1. MgMn4Se2Te3 (I-4m2, no. 119), ↑↓↑↓ spin stacking of (100) planes: DFT-r2SCAN net magnetic moment μ 0.00 μ_B/atom
2. VO2 (Fm-3m), on the lattice of WO2: rSCAN net magnetic moment μ 0.33 μ_B/atom
3. Ca2MnCrF10 (P-1), at 6 GPa: DFT-HSE06 net magnetic moment μ 0.50 μ_B/atom
4. calcium nickel oxide (CaNiO2) (P4/mmm, no. 123), at p = 8 GPa: DFT (LDA) (remark: doubtful) net magnetic moment μ 0.11 μ_B/atom
5. hexagonal FeGe (P6/mmm, no. 191): PBEsol+SOC net magnetic moment μ 0.64 μ_B/atom [expt.: FeGe (B20, P213): saturation moment per atom 0.5 μB (bulk, field-saturated helimagnet)]
6. magnesium chromium vanadium sulfide (MgCr3VS8) (R3m, no. 160): HSE12 net magnetic moment μ 0.69 μ_B/atom
7. Co-In-Ni compound Co5In2Ni (R3m, no. 160), ε_biax = -2% in the (10-10) plane: DFT-PBEsol net magnetic moment μ 1.02 μ_B/atom
8. Ti-Ru-Ni-Co compound TiRuNi3Co3 (Amm2, no. 38), keeping the TiRuNi3Al3 lattice: OFR2 net magnetic moment μ 0.84 μ_B/atom
9. vanadium tantalum niobium oxide (V2TaNbO8) (Cmm2, no. 35), ↑↓↑↓ spin stacking of (110) planes: r2SCAN+rVV10 net magnetic moment μ 0.00 μ_B/atom
10. hafnium titanium vanadium telluride (HfTiVTe6) (P3m1, no. 156): DFT (LDA) net magnetic moment μ 0.13 μ_B/atom
11. cesium gadolinium sulfide (CsGdS2) (R-3m, no. 166): PBEsol+SOC net magnetic moment μ 1.74 μ_B/atom
12. wolframite-type NiMoO4, at p = 10 GPa: PBEsol+U net magnetic moment μ 0.33 μ_B/atom
13. Co-Pt compound CoPt4 (I4/mmm, no. 139), ε_biax = +1.6% in the (001) plane: DFT-PBEsol net magnetic moment μ 0.56 μ_B/atom
14. calcium vanadium oxide (Ca2V3O8) (C2/m, no. 12): DFT-HSE06 net magnetic moment μ 0.23 μ_B/atom
15. FeSiO3 (Pmma, no. 51): DFT-r2SCAN net magnetic moment μ 0.80 μ_B/atom
16. copper indium aluminum oxide (CuIn4AlO8) (F-43m, no. 216): DFT-r2SCAN net magnetic moment μ 0.01 μ_B/atom
17. V2Sn3S6Se4 (P3m1, no. 156): rev-vdW-DF2 net magnetic moment μ 0.14 μ_B/atom
18. Fe2Mn (C2/m), -1.5% uniaxial strain along [010]: DFT-r2SCAN net magnetic moment μ 0.00 μ_B/atom
19. chromium aluminum carbide (Cr3Al2C2) (Cmmm, no. 65), keeping the Cr3Al2B2 lattice: DFT-PBEsol net magnetic moment μ 0.33 μ_B/atom
20. Cd-Mn-Au compound CdMnAu2 (Fm-3m, no. 225): TM net magnetic moment μ 1.05 μ_B/atom
21. silver thallium manganese telluride (AgTlMnTe2) (F222, no. 22): DFT-HSE06 net magnetic moment μ 0.00 μ_B/atom
22. titanium platinum oxide (Ti3PtO) (Pm-3m, no. 221): DFT-HSE06 (remark: doubtful) net magnetic moment μ 0.18 μ_B/atom
23. Fe5Co2Ni5 (C2/m): vdW-DF-C09 net magnetic moment μ 1.60 μ_B/atom
24. Sr3HfTiMnO9 (P3m1, no. 156), keeping the Ba3HfTiMnO9 lattice: mBJ net magnetic moment μ 0.20 μ_B/atom
25. Mo-Fe-Al compound Mo2Fe3Al (P4/mmm, no. 123): OFR2 net magnetic moment μ 0.40 μ_B/atom
26. Fe-Co-Ni compound Fe4CoNi15 (P4/mmm, no. 123), at p = 6 GPa: DFT-r2SCAN net magnetic moment μ 1.26 μ_B/atom
27. plutonium boride (PuB6) (P4/mmm, no. 123): PBEsol+SOC net magnetic moment μ 0.00 μ_B/atom
28. cesium iron fluoride (Cs2FeF5) (P4/mmm, no. 123), keeping the Rb2FeF5 lattice: B1WC net magnetic moment μ 0.00 μ_B/atom
29. TaMnNiRh (I-4m2), +1.5% uniaxial strain along [001]: DFT-r2SCAN net magnetic moment μ 0.00 μ_B/atom
30. copper cobalt rhodium fluoride (CuCoRhF6) (P312, no. 149), ferromagnetic alignment: LDA+U net magnetic moment μ 0.33 μ_B/atom
31. yttrium iron carbide (Y2FeC) (Immm, no. 71), ε_biax = -1% in the (001) plane: SOGGA net magnetic moment μ 0.18 μ_B/atom
32. L12 Fe3Pt, under uniaxial strain of +1.5% in the [110] direction: DFT-PBEsol net magnetic moment μ 2.10 μ_B/atom [expt.: unstrained Fe0.75Pt0.25 (Pm-3m): saturation moment per atom 2.15 μB]